First-principles data

CrIr₂Rh (#40), (100) surface plane, thickness t = 8.5 Å | r2SCAN | magnetization M: 0.4 Bohr magnetons per atom
Ta₃W (#166), neutral interstitial H atom, 32-atom supercell | PBEsol | electronic DOS in a window of about ±0.4 eV centered on the Fermi energy: 0.995 states/eV per atom
BaRuP (#129), (101) surface plane, thickness t = 7.4 Å | r2SCAN | electronic DOS in a window of about ±0.2 eV centered on the Fermi energy: 0.587 states/eV per atom
MgYPd₄Sn₂ (#166) | HSE06 (remark: doubtful: it includes the strain energy of another functional's geometry) | formation energy per atom: -0.9 eV per atom
Ni₃Sn₂Sb (#63), (110) surface plane, thickness t = 11.8 Å | HSEsol | E_vac − E_F: 4.7 eV
Ni₅Cu₇ (#156), Pd atom occupying a Cu lattice site (site 1 of 7), with 14.3% palladium | PBEsol | electronic DOS in a window of about ±0.4 eV centered on the Fermi energy: 1.018 states/eV per atom | largest atomic spin magnetic moment: 0.702 μB
Rh₃Cu (#166), (101̄0) surface plane, thickness t = 7.7 Å | PET-OMAD-S (machine-learned potential) | E_surf: 2.4 J/m^2
Ga₃AlBAs₅ (#8), Sn atom occupying a Ga lattice site (site 2 of 3), sublattice concentration 1/15 | HSE06+SOC (remark: doubtful: the cells may be in different spin or electronic states, so their differences needn't come from the stated change) | computed widest gap in the density of states around E_F: 0.867 eV
ramsdellite TiO2 (Pnma), Gd substituting for Ti, 1 in 8 | HSE06 | computed widest gap in the density of states around E_F: 3.503 eV | computed energy of the lowest unoccupied state relative to the highest occupied state: 0.000 eV | net spin magnetisation per cell: 6 μB | largest atomic spin magnetic moment: 6.812 μB [lab value: undoped TiO2 (anatase, I41/amd): band gap = 3.2 eV (bulk value)]
Sr₂Ti₂Sb₂OF₂ (#139), S atom occupying a Sb lattice site, sublattice concentration 1/8 | PBEsol | ΔE_sub: -1.5 eV
Sr₂Ir₄SnSb₃ (#115), neutral Sb antisite on the Ir site (site 3 of 3), 30-atom supercell | optB88-vdW | electronic DOS in a window of about ±0.4 eV centered on the Fermi energy: 0.557 states/eV per atom
Pd₁₃Te₃ (#227), Cu atom occupying a Pd lattice site (next to 1 Te), sublattice concentration 1/26 | PBEsol | electronic DOS in a window of about ±0.4 eV centered on the Fermi energy: 0.603 states/eV per atom
CsMnCl3 (Pm-3m), neutral O interstitial, 30-atom cell, from the pure elements | r2SCAN+rVV10 (remark: doubtful: it includes the strain energy of another functional's geometry) | energy of formation: 1.0 eV
VZn₃Ga₃ (#166), neutral Zn antisite on the vanadium site, 28-atom supercell | r2SCAN | average displacement of first-nearest-neighbor atoms away from the defect site: 0.007 Å | maximum host-atom displacement: 0.050 Å
Co7Pd (P-6m2), neutral Co vacancy (site 1 of 3), 24-atom cell | HSE06 (remark: doubtful: the run may have ended in a false, metastable or unconverged electronic or spin state) | electronic DOS in a window of about ±0.4 eV centered on the Fermi energy: 0.302 states/eV per atom | spin polarization ratio near the Fermi energy: -34.57 % | net spin magnetisation per cell: 40.76 μB | largest atomic spin magnetic moment: 2.195 μB
ordered InAs₀.₈₇₅Sb₀.₁₂₅ (#121), Cd atom occupying an In lattice site (next to 3 As and 1 Sb), sublattice concentration 1/16 | HSE06 | computed energy of the lowest unoccupied state relative to the highest occupied state: 0.000 eV
BaSr3SeTe3 (Amm2) | PBEsol | computed band gap E_g: 1.5 eV
NbPtSi (Pnma) | r2SCAN | a: 6.465 Å | b lattice parameter: 3.818 Å | unit-cell edge length c: 7.385 Å [lab value: a = 6.411, b = 3.817, c = 7.356 Å (powder XRD, on the paper's own axes)]
ordered TiTa₀.₅Nb₀.₅C₂ (#139), neutral vacancy on the C sublattice (next to 1 Nb, 1 Ta and 4 Ti), 32-atom supercell | optB88-vdW | electronic DOS in a window of about ±0.4 eV centered on the Fermi energy: 0.322 states/eV per atom
BaMgAu₂Ga (#119) | optB86b-vdW | electronic DOS in a window of about ±0.4 eV centered on the Fermi energy: 0.531 states/eV per atom
ordered Sn₀.₄Ge₀.₆Se₀.₄Te₀.₆ (#160), (112̄0) surface plane, thickness t = 4.2 Å | HISS | computed band gap E_g: 1.5 eV
HfAuIn (#187) | MACE-MPA-0 (machine-learned potential) | compression modulus: 124 GPa
chalcopyrite MgGeP₂, Hf atom occupying a Mg lattice site, sublattice concentration 1/8 | CAM-B3LYP (remark: doubtful: the run may have ended in a false, metastable or unconverged electronic or spin state) | computed widest gap in the density of states around E_F: 1.661 eV | computed energy of the lowest unoccupied state relative to the highest occupied state: 0.000 eV | net spin magnetisation per cell: 0.250 μB | largest atomic spin magnetic moment: 0.104 μB [lab value: undoped MgGeP2 (sphalerite, F-43m): band gap = 2.0 eV]
Nb₂Co₈NiAl (#156), Fe atom occupying a Co lattice site (site 4 of 4), sublattice concentration 1/24 | r2SCAN | electronic DOS in a window of about ±0.4 eV centered on the Fermi energy: 0.964 states/eV per atom | spin polarization ratio near the Fermi energy: -41.54 % | net spin magnetisation per cell: 42.62 μB | largest atomic spin magnetic moment: 2.775 μB
Cs₂ZnSnTe₄ (#121) | r2SCAN | elastic stiffness coefficient c33: 53.21 GPa | elastic stiffness coefficient c44: 8.59 GPa | Hill-averaged Poisson ratio: 0.262 | polycrystalline P-wave velocity: 2.427 km/s | shear sound speed (polycrystalline): 1.379 km/s | Debye characteristic temperature from elastic data: 134.4 K
AgAl₄ (#139), Li atom occupying an Ag lattice site, sublattice concentration 1/5 | WC (remark: doubtful) | electronic DOS in a window of about ±0.4 eV centered on the Fermi energy: 0.335 states/eV per atom
Mg₂Rh (#63), neutral interstitial O atom, Mg-rich environment, 36 atoms per supercell | r2SCAN | energy of formation: -3.0 eV
ordered Mg₀.₅Cd₀.₂₅Zn₀.₂₅O (#8), (010) surface plane, thickness t = 6.7 Å | r2SCAN+rVV10 | computed band gap E_g: 2.2 eV
CuSnSbSe3 (P21/m), (110) surface, 10.7 Å film | r2SCAN | EA: 4.0 eV
In₁₀AlGaP₁₂ (#8) | PBEsol+D3(BJ) (remark: doubtful: it includes the strain energy of another functional's geometry) | formation energy per atom: -0.2 eV per atom
Hf₂TiNi₂ (#71), (001) surface plane, thickness t = 8.4 Å | HSE06 | electronic DOS in a window of about ±0.2 eV centered on the Fermi energy: 0.943 states/eV per atom
ordered Ba₀.₃₇₅Sr₀.₆₂₅S (#38) | LDA (remark: doubtful: it includes the strain energy of another functional's geometry) | energy of mixing ΔE_mix (reference states: BaS and SrS, both in space group P63/mmc): 23.89 meV per atom